Simulation summary

Task: estimate the DFT-LDA result for BRuZr2 in No. 194.
Answer: calculated band gap 0.00 eV

Task: estimate the MS2 result for wurtzite ZnS in P63mc (started as wurtzite).
Answer: calculated band gap 2.56 eV
Measurements on it find a band gap of 3.91 eV (2H, 2 K, gap at Gamma).

Task: estimate the PBE0@PBE result for NaNCO in R3m (-1.5% biaxial strain in the (0001) plane).
Answer: calculated band gap 6.73 eV

Task: estimate the DFT-LDA result for rock-salt scandium monoantimonide (+1% biaxial strain in the (110) plane, other dimensions held).
Answer: calculated band gap 0.00 eV

Q: What does B3LYP give for N2SZr2 in No. 164?
A: The calculated band gap is 1.92 eV.
In the lab, N2SZr2 (P63/mmc) shows an optical gap of 2.9 eV (film, nanostructure, 99 nm, ellipsometry).

Task: estimate the HSEsol result for defect chalcopyrite cadmium aluminum sulfide.
Answer: calculated band gap 3.99 eV
Experiment gives it a band gap of 3.82 eV (single crystal, 295 K, transmittance and reflectance).

Q: What does HSE06@PBE give for GaBP2 in P3m1?
A: The calculated band gap is 1.03 eV.

Task: estimate the HSE06@PBE result for K2NiF4-type F4K2Mg.
Answer: calculated band gap 8.88 eV

Task: estimate the DFT-LDA result for titanium monophosphide in No. 194.
Answer: calculated band gap 0.00 eV

Q: What does mBJ give for BeMgSe2 in No. 156?
A: The calculated band gap is 3.82 eV.

Task: estimate the HSE06@PBE result for wurtzite zinc(II) oxide (+3.6% biaxial strain in the (0001) plane, other dimensions held).
Answer: calculated band gap 2.44 eV
Experiment gives unstrained ZnO (P63mc) a band gap of 3.2 eV (bulk).

Task: estimate the DFT (PBEsol) result for CoMoSi4 in No. 123.
Answer: calculated band gap 0.00 eV

Task: estimate the DFT (PBEsol) result for GeVW in No. 107.
Answer: calculated band gap 0.00 eV

Q: What does DFT (PBEsol) give for wurtzite AlN in P63mc (at 20 GPa)?
A: The calculated band gap is 4.81 eV.
When AlN (2H, P63mc) at ambient pressure is measured, the band gap is 6.2 eV (300 K).

Q: What does DFT (PBEsol) give for fcc lanthanum(III) hydride?
A: The calculated band gap is 0.00 eV.
When it is measured, the optical gap is 1.87 eV.

Q: What does HSE06@PBE give for zinc-blende cadmium(II) sulfide (-2.4% biaxial strain in the (001) plane)?
A: The calculated band gap is 1.99 eV.
When unstrained CdS (zincblende, F-43m) is measured, the band gap is 2.4 eV (300 K, direct).

Q: What does GW (G₀W₀@PBE) give for hexagonal trisodium antimonide in No. 194 (-2% biaxial strain in the (0001) plane)?
A: The calculated band gap is 0.99 eV.
In the lab, Na3Sb (hexagonal, P63/mmc) shows a band gap of 1.1 eV (n-type photocathode).

Q: What does GW (G₀W₀@PBE) give for α-caesium chloride?
A: The calculated band gap is 7.77 eV.
In experiments on it, the band gap is 8.4 eV (approximate, exciton absorption not clearly separated, optical absorption).

Task: estimate the DFT (PBE) result for GaAlPSb in P3m1.
Answer: calculated band gap 0.18 eV

Q: What does GW (G₀W₀@PBEsol) give for half-Heusler TiPtGe in F-43m (at 12 GPa)?
A: The calculated band gap is 1.34 eV.

Q: What does DFT (PBEsol) give for lithium zirconium nitride in No. 164 (-1.6% biaxial strain in the (0001) plane)?
A: The calculated band gap is 1.56 eV.

Task: estimate the HSE06 hybrid DFT result for carbon in No. 166 (-1% biaxial strain in the (0001) plane).
Answer: calculated band gap 0.00 eV
Measurements on unstrained C (diamond II, Fd-3m) find a band gap of 5.47 eV.

Q: What does DFT-LDA give for chalcopyrite LiGaTe2 in I-42d?
A: The calculated band gap is 1.65 eV.
In experiments on it, the band gap is 2.41 eV (chalcopyrite, single crystal, 298 K).

Q: What does r2SCAN meta-GGA give for zinc-blende cadmium(II) telluride?
A: The calculated band gap is 1.24 eV.
As measured, it has a band gap of 1.5 eV (zinc blende).

Q: What does PBE+SOC give for CaSb2Zn2 in No. 164?
A: The calculated band gap is 0.00 eV.
Measurements on it find a band gap of 0.26 eV (polycrystal, thermal gap from the Seebeck maximum).

Q: What does GW (G₀W₀@PBE) give for BN in Fmm2 (at 2 GPa)?
A: The calculated band gap is 4.60 eV.
As measured, BN (hexagonal, P63/mmc) at ambient pressure has a band gap of 5.96 eV (indirect).

Task: estimate the PBE0 result for marcasite iron disulphide.
Answer: calculated band gap 2.79 eV

Task: estimate the PW91 result for AuTa3 in No. 225.
Answer: calculated band gap 0.00 eV
Experiment gives AuTa3 (A15, Pm-3n) a band gap of 0 eV (a metal, no gap).

Task: estimate the LAK result for L12 AlZr3.
Answer: calculated band gap 0.00 eV
When AlZr3 (Pm-3m) is measured, the band gap is 0 eV (a metal, no gap).

Q: What does HSE06@PBE give for rutile-type silicon dioxide (+2% uniaxial strain along [110], other dimensions held)?
A: The calculated band gap is 7.24 eV.
Experimentally, unstrained SiO2 (P42/mnm) has an optical gap of 8.75 eV (single crystal, 290 K, optical absorption threshold).

Q: What does DFT (PBEsol) give for Al3Mo2 in No. 139?
A: The calculated band gap is 0.00 eV.

Task: estimate the DFT (PBEsol) result for antifluorite disodium sulfide in No. 225 (-3% biaxial strain in the (110) plane).
Answer: calculated band gap 2.49 eV